DFT results

[HSE] Hg3ZnTe4 (space group Pm), -3.6% uniaxial strain along [100]: computed bandgap = 0.5 eV
[HSE] monoclinic SrSeF6 (space group C2/m, #12): computed bandgap = 6.0 eV
[mTASK] monoclinic PbCd3S4 (space group Cm, #8), under biaxial strain of +2% in the (100) plane: computed bandgap = 2.5 eV
[HSE] triclinic Mg2Cd2Zn2Se3S3 (space group P1, #1): computed bandgap = 2.7 eV
[SCAN] trigonal In4P2AsSb (space group P3m1, #156): computed bandgap = 0.0 eV
[rVV10] Sc2InSbTe6 (space group Cm): computed bandgap = 0.0 eV
[r²SCAN+D3(BJ)] rhombohedral RbNa2P (space group R-3m, #166), in the unit cell of RbNa2As: computed bandgap = 0.6 eV
[HSE] GaAlAsSb (space group Pmc21): computed bandgap = 0.9 eV
[r²SCAN+SOC] ZrVGe (space group I4/mmm): computed bandgap = 0.0 eV
[HSE] SrPdPt2O6 (space group Cmmm): computed bandgap = 1.6 eV
[HSEsol] C54 TiSi2 (space group Fddd), -2.4% uniaxial strain along [100]: computed bandgap = 0.0 eV [measured: unstrained TiSi2 (Fddd): band gap 0 eV (a metal, no gap)]
[SCAN+rVV10] rhombohedral Y2AsTe (space group R3m, #160), in the unit cell of Sc2AsTe: computed bandgap = 0.0 eV
[HSE] rhombohedral GaAuBi2 (space group R3m, #160): computed bandgap = 0.0 eV
[r²SCAN] hexagonal Ti2WC2Si (space group P-6m2, #187): computed bandgap = 0.0 eV
[HISS] tetragonal SrCuSeF (space group P4/nmm, #129), uniaxial strain ∥ [110]: -2%: computed bandgap = 3.0 eV [measured: SrCuSeF (P4/nmm): optical gap 2.8 eV (at an unstated temperature, by optical transmission, on a film)]
[HSE] Ag2CdSe4 (space group I41/a) (remark: doubtful: the cell's symmetry or starting geometry may have kept it from a lower structure): computed bandgap = 0.0 eV